Simulation summary

crystal  space group  functional  result  experimental value
orthorhombic PdAg₂O₂  Immm  revTPSS  cell length a 2.966 Å; lattice constant b 4.549 Å; cell length c 9.875 Å  a = 3.008, b = 4.555, c = 9.898 Å (diffraction, on the paper's own axes)
monoclinic SnBa₂CsS₄Cl  P2₁/c  vdW-DF-cx  calculated minimum direct band gap 2.58 eV  -
InN  -  r²SCAN0  aggregate shear modulus 63.4 GPa; isotropic Young's modulus 167 GPa; polycrystalline Poisson's ratio ν 0.320; elastic tensor component C11 249 GPa; elastic tensor component C12 122 GPa; elastic tensor component C13 102 GPa  C12 = 104 GPa (298 K); InN (P63mc): C11 = 225 GPa (film, grazing-incidence inelastic x-ray scattering), C13 = 108 GPa (film, grazing-incidence inelastic x-ray scattering)
triclinic WCuO₄  P1̄  PBE0  aggregate shear modulus 53.9 GPa; isotropic Young's modulus 137 GPa; polycrystalline Poisson's ratio ν 0.275; elastic tensor component C11 182 GPa; elastic tensor component C12 102 GPa; elastic tensor component C13 99.3 GPa  -
monoclinic CeTl₂P₂S₇  P2₁/c  PBEsol  cell length a 9.408 Å; cell length c 20.315 Å; ∠(a, c) 108.92 deg  -
B1 AgCl  -  MACE-MPA-0 (a learned potential that was trained on PBE), at its own relaxed structure and not DFT's  volume 22 A^3/atom  volume = 21.33 Å³/atom (diffraction)
olivine Co₂SiO₄  -  r²SCAN+rVV10  volume 10 A^3/atom  volume = 10.57 Å³/atom (diffraction)
monoclinic VLaO₄  -  PBEsol  volume 14 A^3/atom  volume = 13.91 Å³/atom (diffraction)
gamma′-Ni3Al  Pm-3m  r2SCAN  longitudinal sound speed 6.61 km/s; v_T 3.62 km/s; θ_Debye 531 K  Debye temperature = 438 K (single crystal, from elastic constants, from elastic moduli, Leibfried method)
Ti2InC  P63/mmc  rVV10  cell length a 3.160 Å; cell length c 14.219 Å  a = 3.13, c = 14.06 Å (MAX phase)
orthorhombic K₂O₂  Cmce  PBE+D3  volume 19 A^3/atom  volume = 19.10 Å³/atom (diffraction)
scheelite-type CaMoO4  I41/a  B3LYP  maximum phonon frequency at Γ with the non-analytical term correction 922 cm-1  -
β-AlK₃F₆  I4/m  B3LYP  volume 16 A^3/atom  -
wurtzite CdS  P63mc  PBE+D3  ΔH_f -0.6 eV/atom  formation enthalpy = -161.9 kJ/mol (single crystal, 298 K)
tetragonal Mn₁₅Si₂₆  I4̄2d  PBEsol  cell length a 5.442 Å; cell length c 64.475 Å  a = 5.525 Å (298 K)
gamma-CuI  F4̄3m  optB86b-vdW  longitudinal sound speed 3.29 km/s; v_T 1.56 km/s; θ_Debye 171 K  longitudinal speed of sound = 2.797 km/s (zincblende, single crystal, 300 K, Hill average of single-crystal constants, ultrasonic pulse), Debye temperature = 181 K (zincblende)